Simulation summary

| Formula | Symmetry | Case | Method | Remark | Result | expt. |
|---|---|---|---|---|---|---|
| AuSbTe$_2$ (11$\bar{2}$0) surface | R3m | 8.3-Å-thick slab | RPBE | - | calculated E$_g$ 0.00 eV | - |
| TaWS$_3$Se | P3m1 | As$_{\mathrm{Se}}$ defect, 1 in every 4 substituted | rev-vdW-DF2 | - | substitution energy E$_{sub}$ 1.59 eV | - |
| InGaO$_3$ | P6$_3$/mmc | N$_{\mathrm{O}}$ defect (3-fold site), 1 in every 18 substituted | DFT (PBEsol) | doubtful: it includes the strain energy of another functional's geometry | substitution energy E$_{sub}$ 4.24 eV | - |
| sodium trifluorozincate | Pnma | - | HSE06@PBE | - | calculated direct band gap 6.312 eV | - |
| Mg2ZnO3 | Immm | (001) surface, 18.1 Å film | DFT (PBE) | - | calculated direct band gap 1.489 eV | - |
| SnBiSbTe$_4$ | P2$_1$/m | sheet, 1L | HSE06@PBE | - | E$_{vac}$ − E$_{VBM}$ 5.00 eV | - |
| In2GaSb3 | Imm2 | (010) surface, 6.8 Å film | DFT (LDA) | doubtful: it includes the strain energy of another functional's geometry | surface energy 0.58 J m-2 | - |
| B2 MnZn | Pm$\bar{3}$m | Al$_{\mathrm{Zn}}$ defect, 1 in every 16 substituted | DFT (PBE) | - | a 3.023 Å; mean distance between the dopant and its 8 nearest neighbours 2.628 Å; relative change in volume per atom 0.080 % | - |
| ScInN$_2$ | P4/mmm | - | SevenNet-0 (machine-learned potential) | - | elastic tensor component C$_{44}$ 91.79 GPa; ν$_H$ 0.287; aggregate compressional wave velocity V$_P$ 6.959 km s⁻¹; polycrystalline transverse sound velocity 3.804 km s⁻¹; θ$_D$^el 547.1 K | - |
| quaternary Heusler VFeCoAl (110) surface | - | 8.0-Å-thick slab | DFT (r2SCAN) | doubtful | work function Φ 4.78 eV | - |
| Hg$_2$SiO$_4$ | Fddd | Sb$_{\mathrm{Si}}$ defect, 1 in every 4 substituted | vdW-DF-cx | doubtful | total spin moment per cell 0.136 Bohr magnetons; largest local spin magnetic moment μ$_{spin}$ 0.012 Bohr magnetons | - |
| Na$_4$Br$_3$Cl | Pm$\bar{3}$m | - | DFT (PBEsol) | - | Voigt–Reuss–Hill shear modulus 12.89 GPa; VRH-averaged elastic modulus E 32.52 GPa; alloy formation enthalpy from the Fm$\bar{3}$m parent compounds NaCl and NaBr 8.406 meV/atom; ν$_H$ 0.262; aggregate compressional wave velocity V$_P$ 3.615 km s⁻¹; polycrystalline transverse sound velocity 2.054 km s⁻¹ | - |
| SrCu$_2$N$_2$ | P2/m | - | DFT (r2SCAN) | - | calculated E$_g$ 0.00 eV | - |
| Si3N4 | - | (0001) film, about 7 Å thick, with Sb for the outermost N | DFT (PBEsol) | - | mean NN distance 1.794 Å; z$_{max}$ − z$_{min}$ of the atomic positions 8.579 Å; distance from a substituted site to the nearest host atom in the film 2.903 Å | - |
| Al₂GaInN₄ | #111 | neutral F interstitial defect, periodic cell with 32 atoms | DFT (PBE) | - | max. displacement of host atoms 0.182 Å | - |
| Na$_2$BiNbO$_6$ | Fm$\bar{3}$m | - | MACE-MPA-0+D3(BJ) (machine-learned potential) | - | V/N 13.6 Å³/atom | - |
| matlockite-type PbFBr | - | - | vdW-DF | - | V/N 24.9 Å³/atom | volume 22.10 Å³/atom (diffraction) |
| Li$_2$ZrTeO$_6$ | R3 | Zn$_{\mathrm{Li}}$ defect (site 1 of 2), 1 in every 8 substituted | DFT (r2SCAN) | - | a 5.188 Å; lattice constant c 14.00 Å; mean distance between the dopant and its 3 nearest neighbours 1.988 Å; relative change in volume per atom 1.794 % | - |
| ε-bismuth sesquioxide (001) surface | - | 5.6-Å-thick slab | HSE06@PBE | - | calculated direct band gap 2.534 eV | bulk Bi2O3 (β, tetragonal, P-421c): band gap 2.58 eV |
| EuCd$_2$As$_2$ (0001) surface | P$\bar{3}$m1 | 14.5-Å-thick slab | DFT (PBE) | - | magnetization M 1.39 μB per atom | - |
| BiSbS$_3$ | R3m | - | DFT (LDA) | doubtful: it includes the strain energy of another functional's geometry | heat of formation -0.38 eV per atom | - |
| PtPd3Ni2Si3 | Amm2 | (010) surface, 10.6 Å film | DFT (PBEsol) | - | surface energy 2.13 J m-2 | - |
| TiSnS$_2$Se$_2$ | Cm | sheet, 2L | PBE+D3(BJ) | - | mean NN distance 2.505 Å; z$_{max}$ − z$_{min}$ of the atomic positions 8.936 Å; mean spacing of neighbouring layers 5.912 Å | - |
| HgZn$_4$SeS$_2$Te$_2$ | R3m | - | r2SCAN+SOC | doubtful: it includes the strain energy of another functional's geometry | alloy formation enthalpy from the R3m parent compounds HgZn$_4$Se$_3$Te$_2$ and HgZn$_4$S$_3$Te$_2$ 4.057 meV/atom | - |
| Ge$_3$Si$_3$N$_8$ | P$\bar{6}$ | C$_{\mathrm{N}}$ defect (next to 3 Ge), 1 in every 16 substituted | DFT (PBEsol) | - | a 7.887 Å; lattice constant c 2.986 Å; mean distance between the dopant and its 3 nearest neighbours 1.890 Å; relative change in volume per atom 1.141 % | - |
| Cd$_4$STe$_2$Se | Pmm2 | - | DFT (LDA) | - | calculated E$_g$ 0.36 eV | - |
| thortveitite-type indium digermanate | - | - | DFT (PBE) | - | a 6.740 Å; unit cell dimension b 8.988 Å; lattice constant c 5.026 Å; density 5.438 g/cm³; mean NN distance 1.848 Å; angle between the a and c axes of the conventional cell 102.4 deg | a = 6.647, b = 8.773, c = 4.918 Å (300 K, X-ray diffraction, on the paper's own axes) |
| MgCdF$_4$ | P4/mmm | - | DFT (PBEsol) | - | V/N 11.6 Å³/atom | - |
| MgCoO2 | Pmn21 | (100) surface, 8.2 Å film | DFT (PBE) | not the ground state | surface energy 0.95 J m-2 | - |
| indium monoarsenide | - | (110) film, with a thickness of about 9 Å | DFT (LDA) | - | E$_{vac}$ − E$_{VBM}$ 5.11 eV | - |
| CuPt-ordered InGaP2 | R3m | C substituting for P (next to 3 Ga and 1 In), under +1.5% of biaxial strain in the (0001) plane ({111} on the underlying cubic axes), 1 in 14 | PET-OMAD-S (machine-learned potential) | - | substitution energy E$_{sub}$ 3.40 eV | - |
| Nb$_2$S$_2$SeTe | P3m1 | - | PBE+rVV10L | doubtful | electronic density of states near the Fermi level (within about 0.4 eV) 0.799 states/eV per atom | - |